DFT results

rhombohedral InGaS3 [R-3] was studied in BLYP, where its calculated band gap equals 0.0 eV. Experimentally, InGaS3 (P61) has a band gap of 2.73 eV (imaging spectroscopic ellipsometry).

Within rev-vdW-DF2, monoclinic MoW3S6Se2 [Cm] (+1.6% uniaxial strain along [001]) is found to have a calculated band gap of 0.8 eV.